Calculated properties

Compound & Space group & Case & Method & Computed E$_g$ [eV] & lab value \\
\hline
B1 cadmium selenide & - & (110) surface, 4.0 Å film & PBEsol & 0.83 & bulk CdSe (hexagonal, P63mc): band gap = 1.8 eV \\
ordered In$_{0.5}$Al$_{0.5}$N & P3m1 & (11$\bar{2}$0) surface, 6.7 Å film & HSE06 & 2.13 & In0.5Al0.5N (alloy, wurtzite, P63mc): optical gap = 2.56 eV (film, sputtered on sapphire, degenerate n-type 10^20-10^21 cm-3, Burstein-Moss shifted) \\
In2TeSe & C2/m & - & HSE06@PBE & 1.09 & - \\
hexagonal diamond silicon & - & (10$\bar{1}$0) surface, 6.6 Å film, hydrogen-capped & HSEsol & 1.72 & bulk Si (4-layer polytype, P63/mmc): band gap = 1.2 eV (optical transmission) \\
hexagonal InGaO$_3$ & P6$_3$/mmc & - & HSE06 & 3.24 & InGaO3 (β-Ga2O3 type, C2/m): band gap = 3.3 eV (approximate) \\
CsKAgInBr$_6$ & F$\bar{4}$3m & - & HSE06 & 1.16 & - \\
ordered SnS$_{0.5}$Se$_{0.5}$ & R$\bar{3}$m & (11$\bar{2}$0) surface, 8.3 Å film & HSE06 & 1.23 & - \\
low quartz (silica) & - & - & HSE06 & 7.70 & band gap = 9.0 eV (quartz, approximate) \\
wurtzite GaSb & P63mc & (10-10) surface, 14.9 Å film & LDA & 0.45 & GaSb (P63mc): band gap = 0.84 eV (nanostructure, monochromated valence EELS onset) \\
CdAl2 & - & (100) film, about 7 Å thick ({110} on the underlying cubic axes) & PBE & 0.00 & - \\
ordered Sn$_{0.5}$Si$_{0.5}$O$_2$ & Cmmm & (010) surface, 15.9 Å film & PBE0@PBE & 4.24 & - \\
In$_2$AlGa$_5$N$_2$As$_6$ & Cm & - & PBEsol0 & 0.00 & - \\
LaScSb$_2$O$_6$ & R3m & - & HSE06 & 4.58 & - \\
SnGeBi$_4$Te$_8$ & C2/m & sheet, 1 layer & HSE06@PBE & 1.04 & - \\
ordered Sn$_{0.5}$Ge$_{0.5}$Se & Pmc2$_1$ & - & HSE06@PBE & 1.11 & - \\
In$_4$AlP$_2$As$_3$ & I$\bar{4}$m2 & (100) surface, 8.4 Å film & PBEsol0 & 2.40 & - \\